First-principles data

compound  space group  case  functional  result  expt.
CdSc2O4  Pnma  -  r2SCAN meta-GGA  B0 170 GPa  -
MgCu₂  No. 227  spin-orbit: if heavy  r2SCAN meta-GGA  r2SCAN resistivity of a square wire of width 8 nm at 300 K, including any spin-orbit correction 14.8 μΩ-cm  -
AgGe2Br5  C2/m  -  r2SCAN+rVV10  magnetization M 0.00 μB per atom  -
CuSi₂BP₄  No. 121  -  HSE06+D3  average volume per atom 15.5 A^3/atom  -
ordered Mg₀.₅Cd₀.₂₅Zn₀.₂₅Se  No. 121  -  r2SCAN+rVV10  formation energy per atom -1.11 eV/atom  -
ordered FeSe₁.₅S₀.₅(102)  No. 4  spin-unpolarized  r2SCAN+rVV10  E_surf 1.34 J/m^2  -
Ca  Im-3m  -  r2SCAN meta-GGA  magnetization M 0.00 μB per atom  -
BaSrFeWO₆  No. 5  -  r2SCAN+U  formation energy per atom -2.67 eV/atom  -
Rh₂Ir  No. 71  -  r2SCAN meta-GGA  average volume per atom 13.9 A^3/atom  -
Pb₂Se₁₁  No. 18  -  r2SCAN+rVV10  computed energy gap 1.40 eV  -
Cs₈AlO₄  No. 140  -  r2SCAN meta-GGA  average volume per atom 53.5 A^3/atom  -
VGe₂  No. 139  -  r2SCAN meta-GGA  formation energy per atom -0.08 eV/atom  -
Li5Zn2Ni3In5O15  Cm  -  r2SCAN meta-GGA  magnetization M 0.00 μB per atom  -
Li₂CuTaSe₄  No. 111  temperature: 300  Boltzmann equation in PET-MAD, on a structure that the potential relaxed and DFT didn't  proportion of lattice thermal conductivity due to interband phonon tunnelling at 300 K (Boltzmann transport, machine-learned interatomic potential) 1.50 %; MLIP-BTE ratio of four-phonon to total scattering for heat-conducting modes at T = 300 K 23.7 %; mean free path above which phonons carry half of the heat at 300 K (Boltzmann transport, machine-learned potential) 68.0 nm; κph(300 K) along a from Boltzmann transport with a machine-learned force field 2.11 W/(m K); κph,b (300 K, MLIP + BTE) 2.11 W/(m K); lattice thermal conductivity κL in the c direction at 300 K from the phonon BTE with a machine learning interatomic potential 7.27 W/(m K)  -
BaSnP₂  No. 122  temperature: 600, bands: hse06, carriers: electrons, doping: 19  perturbation theory (r2SCAN)  clamped-ion permittivity ε∞ used for AMSET transport calculations 9.2  -
AlSbO₄(221̄)  No. 13  -  r2SCAN meta-GGA  E_surf 1.56 J/m^2  -
CaPdSi₃  No. 107  spin-orbit: if heavy  r2SCAN with the coupling to phonons  γ (r2SCAN, with SOC correction if any) 5.59 mJ/(mol K²)  -
CaAl3  R-3m  (01-12) surface  r2SCAN meta-GGA  work function φ 3.43 eV  -
KZnGaAs2  Pnma  -  HSE06+D3  average volume per atom 21.9 A^3/atom  -
Y₄Mg₃In₁₄Sn₃N₂₄  No. 143  -  r2SCAN meta-GGA  Debye average elastic wave velocity (vm) 3.41 km/s; maximum sound velocity over all directions 6.13 km/s; minimum sound velocity over all directions 2.84 km/s; polycrystalline acoustic impedance 36.4 MRayl; minimum lattice thermal conductivity at 300 K (Cahill model) 0.95 W/(m K)  -
epsilon-GaSe  -  -  r2SCAN+rVV10  average volume per atom 24.5 A^3/atom  volume = 24.14 Å³/atom (diffraction)
Sc₃S₄  No. 221  -  r2SCAN meta-GGA  B0 97 GPa  -
ScTiN2  R-3m  -  r2SCAN, from the Fermi surface  mean intraband plasma frequency 5.69 eV  -
CuBS₂(102)  No. 122  -  r2SCAN meta-GGA  E_surf 0.46 J/m^2  -
LuSi₃O  No. 164  -  r2SCAN+rVV10  rigidity modulus 71 GPa; tensile modulus 176 GPa  -
ordered In₀.₂₅Ga₀.₇₅N  No. 8  -  HSE06 hybrid DFT  formation energy per atom -0.35 eV/atom  -
NaSiB₆  No. 74  -  r2SCAN+rVV10  formation energy per atom -0.03 eV/atom  -
CuPdO₂  No. 98  temperature: 300  r2SCAN+U  four-phonon contribution to the total scattering rate of heat-carrying phonons at 300 K (BTE, r2SCAN+U) 11.2 %; Λ50 (r2SCAN+U phonon BTE, 300 K) 186.1 nm; r2SCAN+U isotope effect P = κ_pure/κ_nat − 1 on the lattice thermal conductivity at 300 K 6.2 %  -
rhombohedral BaTiO₃  No. 160  -  DFT (PBEsol)  formation energy per atom -3.22 eV/atom  BaTiO3 (P4mm): formation enthalpy = -1659.8 kJ/mol (298 K)
Tm3S4  C2/m  (101) surface  r2SCAN+rVV10  E_surf 0.84 J/m^2  -
CsBa3Ca4  P4/mmm  -  r2SCAN, from the Fermi surface  mean intraband plasma frequency 1.61 eV  -
TaTc  No. 221  -  r2SCAN meta-GGA  energy width of the hyperbolic regime 0.00 eV; CIELAB chroma 6; L* colour parameter 83; CIELAB red–green component -3; b* color value (+ yellow, − blue) 4; smallest principal value of ħω_p 5.40 eV  -